Computed values

* AlC2SeZr4 (P-6m2): r2SCAN meta-GGA ⟨V_Bader⟩(Zr) 13.9 Å³, ⟨V_Bader⟩(Al) 26.8 Å³, ⟨V_Bader⟩(C) 15.1 Å³, ⟨V_Bader⟩(Se) 23.3 Å³
* MgO3Ti (P-1): r2SCAN meta-GGA pressure derivative of the band gap 14.5 meV/GPa, calculated hydrostatic deformation potential of the gap (dE_g/dlnV) -0.96 eV, calculated volume deformation potential of the minimum direct band gap -1.69 eV, bulk modulus 66.0 GPa; vs measured: MgO3Ti (R-3): bulk modulus = 161 GPa (single crystal, high-pressure single-crystal X-ray diffraction)